CsCuGe₂ (space group P4₂/mmc)
functional: HSE06
V/N: 52.8 Å^3/atom

BiO2 (space group C2/c)
functional: TM
V/N: 14.1 Å^3/atom
experiment: volume 13.98 Å³/atom (diffraction)